DFT results

- cubic HfO2 (space group Fm-3m): SCAN (remark: without LO-TO splitting) top zone-centre optical mode 587 cm⁻¹ [experimental value: HfO2 (monoclinic, P21/c): highest zone-centre phonon = 774 cm⁻¹ (highest Raman-active mode, Raman spectroscopy)]
- Co$_4$Ag$_2$PtNi (space group P4/mmm, tetragonal): PBEsol magnetic moment 0.96 μB/atom
- SnPtBa$_6$O$_2$ (space group P4/mmm, tetragonal): PBE average DOS within approximately ±0.2 eV of the Fermi level 0.554 states/eV per atom
- tausonite (strontium titanate), -3% equibiaxial strain in (111): r²SCAN electron effective mass 0.57 m₀ [experimental value: SrTiO3 (Pm-3m): electron mass = 1.5 mₑ (a cyclotron mass, at a low temperature, by quantum oscillations, on electron-doped single crystals)]
- Al$_9$ZnMnMo (space group P$\bar{6}$m2, hexagonal): PBEsol magnetic moment 0.11 μB/atom
- ordered Ga$_{0.5}$In$_{0.5}$N (space group R$\bar{3}$m, rhombohedral), -1.2% equibiaxial strain in (0001): GFN1-xTB (tight binding) elastic strain energy 2.319 meV per atom, direction-averaged in-plane stress σ$_{ip}$ (positive for tension) -2.497 GPa
- Ge$_2$Si (space group C2/m, monoclinic), (010) in-plane biaxial strain of +1%, no out-of-plane cell relaxation: PBEsol elastic strain energy 2.585 meV per atom, direction-averaged in-plane stress σ$_{ip}$ (positive for tension) 1.865 GPa
- TiZrPbSrO$_6$ (space group Pmm2, orthorhombic): PBE+U reciprocal of the direction-averaged inverse hole effective mass 0.569 m₀
- Sn$_2$CdCa (space group P4/mmm, tetragonal): PET-OMat-S (machine-learned potential) formation energy per atom -0.39 eV per atom
- rutile tin dioxide (space group P4$_2$/mnm, tetragonal): GW (G₀W₀@PBEsol) theoretical smallest direct gap 1.929 eV [experimental value: band gap = 3.7 eV (rutile, 0 K)]
- Al4PSb3 (space group Pmm2), +2% biaxial strain in the (001) plane: PBE+D3 average volume per atom 27.7 Å³/atom
- ZrSnSe2Te2, sheet, +4.8% uniaxial strain along a shortest lattice vector: PBEsol transverse in-plane strain ε$_{trans}$ -1.576 %
- MoW$_5$ (space group Cmmm, orthorhombic), under uniaxial strain of -1% in the [100] direction: EAM (force field) average volume per atom 15.8 Å³/atom
- Rh$_4$RuGd$_3$ (space group Cmcm, orthorhombic): PBE+U largest atomic spin magnetic moment 6.910 μB
- SrPbF$_2$I$_2$ (space group R$\bar{3}$m, rhombohedral): WC theoretical E$_g$ 2.38 eV
- α-Ga$_4$GeO$_8$, [010], [001] shear strain component = +2.25%: LDA reciprocal of the direction-averaged inverse hole effective mass 3.027 m₀